First-principles data

formula & symmetry & case & theory & remark & result & measured \\
\hline
AgAu & Pmma & - & r²SCAN & - & volume per atom 17 A^3/atom & - \\
CsScS$_{2}$ & P6$_{3}$/mmc, #194 & - & GGA-PBEsol & - & m$_{e}$* 0.52 m₀ & - \\
ordered Sn$_{0.5}$Si$_{0.5}$O$_{2}$ & Cmmm, #65 & uniaxial strain ε = -1% along [001] & HSE06 & - & theoretical E$_{g}$ 4.2 eV & - \\
In2Cd2Ag2TeSe5 & P1, #1 & - & mBEEF & doubtful & reciprocal of the direction-averaged inverse hole effective mass 0.169 m₀ & - \\
HfZr3V4Ge4 & I4mm & - & PET-OMat-S (machine-learned potential) & - & VRH shear modulus G 45.32 GPa; aggregate Young's modulus Y (VRH) 123.3 GPa; highest Gamma-point phonon wavenumber of the calculated cell 293.1 1/cm; enthalpy of mixing ΔH$_{mix}$ from the P4/nmm end members HfVGe and ZrVGe 0.418 meV atom⁻¹; Poisson's ratio ν$_{H}$ in the Hill approximation 0.361; longitudinal wave velocity of the polycrystalline aggregate 5.183 km s⁻¹ & - \\
MgPb$_{5}$SSe$_{5}$ & P2/m, #10 & - & HSE06 & - & cell length a 7.412 angstrom; unit-cell edge length b 4.260 angstrom; c-axis lattice parameter 10.44 angstrom; density 7.491 g/cm^3; avg. NN distance r$_{NN}$ 2.932 angstrom; lattice angle β of the conventional cell 90.17 degrees & - \\
ordered Hf$_{2}$In$_{0.5}$Al$_{0.5}$ & P-6m2, #187 & - & HSE06 & - & volume per atom 21 A^3/atom & - \\
CaZn3S2Se2 & R3m & - & GGA-PBEsol & - & m$_{e}$* 0.16 m₀ & - \\
CsTlY$_{2}$Se$_{4}$ & P-6m2, #187 & - & HSE06 & - & theoretical E$_{g}$ 2.3 eV & - \\
Ga$_{2}$ZnGeO$_{6}$ & R3, #146 & - & HSE06+BSE & - & refractive index at 589 nm including excitonic effects 2.019 & - \\
FeMn$_{4}$ & I4/m, #87 & at 12 gigapascals & MS-B86bl & - & electronic DOS in a window of about ±0.4 eV centered on the Fermi energy 0.933 states/eV per atom; largest single-site spin moment (m$_{max}$) 1.870 Bohr magnetons & - \\
ordered BaSr$_{0.5}$Ca$_{3.5}$Cd & I4mm, #107 & - & r²SCAN & - & formation energy -0.1 eV atom⁻¹ & - \\
ordered Ba$_{0.5}$Ca$_{0.5}$AgSn & Imm2, #44 & biaxial ε$_{∥}$ = -2.25%, (100) plane & r2SCAN+SOC & - & electronic DOS in a window of about ±0.2 eV centered on the Fermi energy 0.268 states/eV per atom; strain-induced change in total energy 7.057 meV atom⁻¹; mean in-plane stress (negative in compression) -1.884 GPa & - \\
Cu2SnS3 & Cc & - & N12 & - & volume per atom 20 A^3/atom & volume 20.06 Å³/atom (293 K, diffraction) \\
KCoO2 & P4/nmm & +2% biaxial strain in the (001) plane, other dimensions held & HSE06 & not the ground state; without LO-TO splitting & top zone-centre optical mode 805 1/cm & - \\
Ga$_{3}$Al$_{4}$P$_{6}$As & R3m, #160 & - & r2SCAN+rVV10 & - & formation energy -0.6 eV atom⁻¹ & - \\
ordered In$_{0.5}$Ga$_{0.5}$As$_{0.25}$P$_{0.75}$ & R3m, #160 & - & HSE06 & - & theoretical E$_{g}$ 0.7 eV & - \\
Al$_{2}$GeS & I-42d, #122 & -1.5% (110) biaxial strain, out-of-plane dimension fixed & SevenNet-l3i5 (machine-learned potential) & - & min. optical phonon freq. at Γ (imag. as negative) 78.39 1/cm & - \\
Ca3La3AsP2S3 & Cm & - & HISS & - & theoretical E$_{g}$ 1.6 eV & - \\
ordered Hg$_{0.5}$Cd$_{0.5}$S & P3m1, #156 & - & GGA-PBEsol & - & VRH shear modulus G 16.45 GPa; aggregate Young's modulus Y (VRH) 45.25 GPa; c$_{11}$ 84.74 GPa; c$_{12}$ 52.94 GPa; c$_{13}$ 44.38 GPa & - \\
orthorhombic GeS & - & strained +4.5% in shear between [010] and [100] & optB88-vdW & without LO-TO splitting & top zone-centre optical mode 312 1/cm & - \\
TaSi$_{3}$C$_{4}$ & R3m, #160 & - & HSE06 & - & electronic DOS in a window of about ±0.2 eV centered on the Fermi energy 0.259 states/eV per atom & - \\
Y$_{2}$Si$_{2}$S$_{7}$ & C2/m, #12 & - & SevenNet-l3i5 (machine-learned potential) & - & formation energy -1.2 eV atom⁻¹ & - \\
La$_{3}$CaAu & Pm-3m, #221 & - & GGA-PBEsol & without LO-TO splitting & top zone-centre optical mode 154 1/cm & - \\
BaAs$_{3}$ & C2/m, #12 & biaxial ε$_{∥}$ = +1.6%, (001) plane & PET-OMAD-S (machine-learned potential) & - & volume per atom 27 A^3/atom & - \\
Sc2Al3N5 & Imm2 & - & GGA-PBEsol & doubtful & reciprocal of the direction-averaged inverse hole effective mass 4.143 m₀ & - \\
rock salt ZrC & Fm-3m, #225 & - & HSE06 & without LO-TO splitting & top zone-centre optical mode 408 1/cm & zone-centre TO phonon 13 THz, or 434 cm⁻¹ (zone-centre optical mode, TO and LO not distinguished) \\
Ru$_{2}$Si & I4/mmm, #139 & in the unit cell of Pt$_{2}$Si & HSE06 & - & theoretical E$_{g}$ 0.0 eV & - \\
ZnSe & R3m, #160 & biaxial ε$_{∥}$ = -2%, (0001) plane & PET-OMat-S (machine-learned potential) & - & strain-induced change in total energy 7.321 meV atom⁻¹; mean in-plane stress (negative in compression) -2.528 GPa & - \\
Ti2HgI2Br2 & C2/m & - & PET-OMAD-S (machine-learned potential) & - & formation energy -0.9 eV atom⁻¹ & - \\
Heusler Co$_{2}$MnGa & Fm-3m, #225 & biaxial ε$_{∥}$ = -2%, (111) plane & HSE06 & doubtful & volume per atom 13 A^3/atom & - \\
MgTi$_{2}$Cu$_{3}$ & P4/mmm, #123 & - & r²SCAN & - & density 5.865 g/cm^3; avg. NN distance r$_{NN}$ 2.645 angstrom; cell length a 3.058 angstrom; c-axis lattice parameter 9.407 angstrom; average distance from the Cu site to its 12 nearest neighbors 2.795 angstrom & - \\